Q: What does DFT-r2SCAN give for RuTi3Al4 (space group P4/mmm)?
A: The average volume per atom is 15 Å^3/atom.

Task: estimate the HSE12s result for monoclinic Ca8Te3SeF8 (space group C2/m) (in the Ca8Te3SeH8 lattice).
Answer: theoretical minimum direct band gap 2.547 eV

Task: estimate the r²SCAN+D3(BJ) result for C12H9NOS2 (space group P21/c) (at 2 GPa).
Answer: average volume per atom 10 Å^3/atom
As measured, C12H9NOS2 (P21/c) at ambient pressure has a volume of 11.04 Å³/atom (100 K, diffraction).

Task: estimate the DFT-r2SCAN result for hexagonal AuMn3Ta2 (space group P6_3/mmc).
Answer: lowest zone-center optical phonon frequency (negative if imaginary) 57.05 cm^-1

Q: What does MACE-MPA-0 (machine-learned potential) give for orthorhombic AlGaIn2Sb4 (space group Amm2) (+1% biaxial strain parallel to (001), zero out-of-plane strain)?
A: The E_strain is 1.980 meV/atom and the average in-plane normal stress (+ tensile, − compressive) is 0.945 GPa.

Task: estimate the DFT (LDA) result for tetragonal Ni2PtCoW2 (space group P4mm).
Answer: μ_orb of the most magnetic element 0.025 Bohr magnetons, polycrystalline Poisson's ratio ν (Hill average) 0.329, aggregate compressional wave velocity VP 5.239 km/s, S-wave velocity of the polycrystalline material 2.647 km/s and elastic-constant Debye temperature TD 380.1 K

Task: estimate the optB88-vdW result for rhombohedral SiCl3 (space group R-3) (-0.8% (0001) biaxial strain).
Answer: E_strain 0.398 meV/atom and average in-plane normal stress (+ tensile, − compressive) -0.314 GPa

Task: estimate the rev-vdW-DF2 result for TiClI3 (space group P63mc) (remark: doubtful: two programs disagree under rev-vdW-DF2).
Answer: average volume per atom 41 Å^3/atom

Q: What does DFT-r2SCAN give for MoWN4 (space group P-6m2) (+2% biaxial strain in the (11-20) plane)?
A: The reciprocal of the direction-averaged inverse hole effective mass is 0.434 m_e, the E_strain is 19.49 meV/atom and the average in-plane normal stress (+ tensile, − compressive) is 16.33 GPa.

Task: estimate the EAM (force field) result for tetragonal Mo4Ta3 (space group I4mm).
Answer: average volume per atom 17 Å^3/atom

Task: estimate the r²SCAN+SOC result for orthorhombic Al3Pt5 (space group Pbam).
Answer: electronic density of states near the Fermi level (within about 0.4 eV) 0.280 states/eV per atom

Task: estimate the DFT-r2SCAN result for tetragonal Ga5FeTa (space group P4/mmm).
Answer: length of lattice vector a 4.037 Å, c-axis lattice parameter 6.506 Å, mass per unit volume 9.168 g/cm³, average nearest-neighbor distance 2.516 Å, shortest Ta–X distance (X in the first shell) 2.815 Å and longest Ta–neighbour distance in the first coordination sphere 2.855 Å

Q: What does r²SCAN+D3(BJ) give for triclinic C20H16Cl4Cu4P4 (space group P-1)?
A: The ΔEf is -0.1 eV/atom.

Q: What does DFT-HSE06 give for MgZn2Cl6 (space group C2/m) (-2.25% biaxial strain in the (001) plane)?
A: The conduction-band effective mass is 0.41 m_e.

Task: estimate the DFT-HSE06 result for tetragonal VRb2SeCl5 (space group I4mm) (in the Rb2NbSeCl5 lattice).
Answer: optical absorption threshold at 10 per micron 2.519 eV, power reflection coefficient at 589 nm 15.43 %, refractive index at 589 nm 2.294, extinction coefficient κ (λ = 589 nm) 0.006, refractive index at 193 nm 2.029 and extinction coefficient κ (λ = 193 nm) 0.328

Task: estimate the DFT (LDA) result for La2Sc4P2S (space group Cm).
Answer: electronic density of states near the Fermi level (within about 0.2 eV) 0.972 states/eV per atom